DFT results

Compound & Symmetry & System & Theory & Remark & Result & experimental value \\
\hline
tetragonal MnPd & P4/mmm & under 6 GPa & PBEsol+SOC & not the ground state; doubtful: the average over energy may be far from the value at the Fermi level itself, and can even change the other way & DOS near E$_F$ (about ±0.2 eV) 0.518 states/eV per atom & - \\
trigonal TiNb$_3$CN$_3$ & P3m1 & - & DFT-PBEsol & - & formation energy per atom -1.2 eV/atom & - \\
cubic LaSn$_2$TaO$_6$ & Fm$\bar{3}$m & - & vdW-DF-C09 & - & computed VBM–CBM gap 1.2 eV & - \\
Ba3CaGe2O9 & P-3m1 & - & MACE-MPA-0 (machine-learned potential) & - & elastic constant C$_{44}$ 49.48 GPa; VRH Poisson's ratio 0.292; aggregate compressional wave velocity V$_P$ 5.225 km s⁻¹; transverse acoustic velocity v$_T$ in polycrystalline form 2.832 km s⁻¹; Debye temperature from elastic constants 388.5 K & - \\
orthorhombic Mn$_2$Ga$_2$AlIn & Pmm2 & Pmm2 chemical order, 0% hetero-pairs & DFT-r2SCAN & - & net magnetization 0.8 μ_B/atom & - \\
monoclinic S & C2/m & - & r2SCAN+D3(BJ) & - & V/N 24 Å^3/atom & S (Fddd): volume 25.76 Å³/atom (298 K, diffraction) \\
monoclinic YLuCl$_2$Br$_4$ & C2 & +0.75% (001) biaxial strain & HSE06+D3 & - & length of lattice vector a 7.150 Å; cell length b 12.04 Å; lattice parameter c 6.962 Å; mass per unit volume 3.837 g cm⁻³; mean nearest-neighbor separation 2.688 Å; shortest Y–neighbor distance in the first coordination shell 2.645 Å & - \\
δ-GaSe & P6$_3$mc & [1$\bar{1}$00] axis strained by +2.4%, remaining dimensions unchanged & r2SCAN+D3(BJ) & - & energy relative to the unstrained structure 4.131 meV/atom; uniaxial normal stress (compression negative) 2.358 GPa & - \\
cubic ZnTiF$_6$ & Fm$\bar{3}$m & - & vdW-DF2 & - & B$_0$ 82 GPa & - \\
monoclinic NbSnTe$_4$ & C2/m & - & r2SCAN+rVV10 & doubtful: it includes the strain energy of another functional's geometry & formation energy per atom -0.3 eV/atom & - \\
trigonal Al$_6$AsN$_5$ & P31m & - & DFT-HSE06 & - & conduction-band effective mass 0.28 m_e & - \\
thiourea (CH$_4$N$_2$S) & Pnma & - & DFT (LDA) & - & V/N 9 Å^3/atom & volume 11.27 Å³/atom (diffraction) \\